DFT (PBEsol) run on InScN₂ (P4/mmm, #123), +0.5% uniaxial strain parallel to [110] finished: me* = 0.11 m0
DFT (PBE) run on Ni₃Ti₄P₈ (P4̄m2, #115), -0.8% (001) biaxial strain finished: out-of-plane strain normal to (001) = 0.784 %
DFT (r2SCAN) run on WNb₃O₈ (Cmmm, #65) finished: ΔEf = -2.60 eV atom⁻¹
DFT (PBE) run on PtSnTe₄ (P3̄m1, #164) finished: D(E) averaged from about 0.2 eV below to about 0.2 eV above EF = 0.465 states/eV per atom
DFT (PBE) run on InAg (Imma, #74) finished: D(E) averaged from about 0.4 eV below to about 0.4 eV above EF = 0.322 states/eV per atom
DFT (r2SCAN) run on NbMoN2 (P3m1), +2.25% shear strain between [1-100] and [0001] finished: mean NN distance = 2.165 Å, shortest Nb–X distance (X in the first shell) = 2.180 Å, distance from niobium to the furthest atom in its first coordination sphere = 2.293 Å
DFT (r2SCAN) run on Sn₅Se₄Te (C2/m, #12), under 0.5 GPa pressure finished: a = 14.22 Å, unit-cell edge length b = 4.294 Å, length of lattice vector c = 10.53 Å, mass density = 6.154 g/cc, mean NN distance = 2.978 Å, mean Sn-site bond distance (CN = 6) = 3.038 Å
PET-MAD-S 1.6 (machine-learned potential) run on Ba2HfNbO6 (P4/mmm) finished: GH = 104.3 GPa, E_VRH = 259.2 GPa, c11 = 337.2 GPa, c12 = 78.71 GPa, c13 = 87.71 GPa, c33 = 329.3 GPa
HSE06@PBE run on rutile HfO2 (P42/mnm), -1.5% biaxial strain in the (001) plane finished: computed minimum direct band gap = 5.808 eV; vs expt.: unstrained HfO2 (phase not stated): smallest direct gap 5.9 eV
optB88-vdW run on CdPt₂Ca (Fm3̄m, #225) finished: computed bandgap = 0.00 eV
DFT (PBEsol) run on orthorhombic CsPbBr3 (Pnma) finished: computed bandgap = 2.76 eV
DFT (PBEsol) run on MoWS₄ (P6̄m2, #187) finished: computed bandgap = 0.87 eV; vs expt.: MoWS4 (alloy, P63/mmc): band gap 1.4 eV (photoluminescence at ambient conditions)